Calculated properties

iron palladium(10-10) (space group P6_3/mmc), 7.0-Å-thick slab by r2SCAN+rVV10 -> E_vac − E_F 4.91 eV
TiS2 (space group P-3m1), sheet, 2 layers by PBE+D3(BJ) -> E_vac − E_F 5.82 eV
titanium disilicide, (001)-cut slab, thickness of about 7 Å, with substitution of the outermost Si by Al by PBE -> E_vac − E_F 4.60 eV
CuBiOTe(100) (space group P4/nmm), 6.0-Å-thick slab by PBE+D3(BJ) -> E_vac − E_F 3.52 eV
WC-type niobium nitride(11-20) (space group P-6m2), 11.8-Å-thick slab by r2SCAN -> E_vac − E_F 4.15 eV; vs measured: NbN (phase not stated): work function = 3.92 eV
epsilon-Ti2N (space group P42/mnm), (001) surface, 4.5 Å film by r2SCAN -> E_vac − E_F 3.43 eV
WMo2, (010)-cut slab, thickness ≈ 9 Å, indexed as {110} in the underlying cubic cell, Ta substituted for the outermost Mo by vdW-DF -> E_vac − E_F 4.38 eV
ordered W0.5Mo0.5N(11-20) (space group P3m1), 7.3-Å-thick slab by PBE -> E_vac − E_F 4.13 eV
ScNiSi(010) (space group Pnma), 4.0-Å-thick slab by PBE -> E_vac − E_F 3.84 eV
ordered W0.5Mo0.5Si2(100) (space group C2/m), 11.7-Å-thick slab by RPBE -> E_vac − E_F 4.40 eV
ordered Zr0.5Ti0.5Si2(110) (space group F222), 6.4-Å-thick slab by PBE -> E_vac − E_F 3.98 eV
strontium hexaboride(110) (space group Pm-3m), 5.9-Å-thick slab by PBEsol (remark: doubtful) -> E_vac − E_F 4.89 eV; vs measured: SrB6 (Pm-3m): work function = 2.67 eV (thermionic emission)
ScCoSi(010) (space group Pnma), 3.9-Å-thick slab by LDA -> E_vac − E_F 3.70 eV
W2Ta(10-10) (space group P-3m1), 3.9-Å-thick slab by WC -> E_vac − E_F 4.46 eV
PtNiGe(100) (space group I-4m2), 7.7-Å-thick slab by PBEsol -> E_vac − E_F 4.79 eV
Cs2ZrPAs (space group Immm), (010) surface, 10.7 Å film by LDA -> E_vac − E_F 3.11 eV
As, Ge substituting for As in a sheet, 1 in 32 by LDA (remark: doubtful) -> E_vac − E_F 4.47 eV
TiMn2Sn(100) (space group Ama2), 6.6-Å-thick slab by PW91 (remark: doubtful) -> E_vac − E_F 3.95 eV
Nb2CN(11-20) (space group R-3m), 9.4-Å-thick slab by PBE -> E_vac − E_F 3.70 eV
LiZn3(0001) (space group P6_3/mmc), 8.6-Å-thick slab by PBEsol -> E_vac − E_F 4.19 eV
LaBi, (001) film, about 10 Å thick, with Lu for the outermost La by PW91 -> E_vac − E_F 4.21 eV
Fe2CoNi (space group P4/mmm), (110) surface, 4.0 Å film by LDA -> E_vac − E_F 5.18 eV
AuNiSn(001) (space group I4/mmm), 18.8-Å-thick slab by LDA -> E_vac − E_F 4.64 eV
InAuSb2(11-20) (space group P3m1), 8.6-Å-thick slab by PBEsol -> E_vac − E_F 4.43 eV
CsTaTe3(10-10) (space group P6_3/mmc), 6.9-Å-thick slab by r2SCAN -> E_vac − E_F 3.81 eV
vanadium diselenide (space group P-3m1), 2D slab, number of layers: 4 by vdW-DF-cx (remark: not the ground state; doubtful) -> E_vac − E_F 5.11 eV; vs measured: VSe2 (P-3m1): work function = 5 eV (film, 1 layer, 300 K, synchrotron photoemission)
yttrium nickel borocarbide(100) (space group I4/mmm), 3.5-Å-thick slab by PBE+rVV10L -> E_vac − E_F 4.35 eV
TaMo2SbN2(110) (space group P4mm), 8.7-Å-thick slab by PBE -> E_vac − E_F 4.39 eV
CuAl2S4, neutral vacancy on the Cu sublattice (VCu) in a sheet, supercell size: 28 atoms by PBE+D3 (remark: doubtful) -> E_vac − E_F 5.34 eV
YNi2Si2 (space group I4/mmm), (100) surface, 6.0 Å film by r2SCAN -> E_vac − E_F 4.25 eV
hcp Hf (space group P63/mmc), (10-10) surface, 5.5 Å film by PBEsol -> E_vac − E_F 4.05 eV; vs measured: Hf (P63/mmc): work function = 3.9 eV (commercially pure, 0.2-3% Zr)
FeVSi2(001) (space group P2_1), 9.1-Å-thick slab by PBEsol (remark: doubtful) -> E_vac − E_F 4.03 eV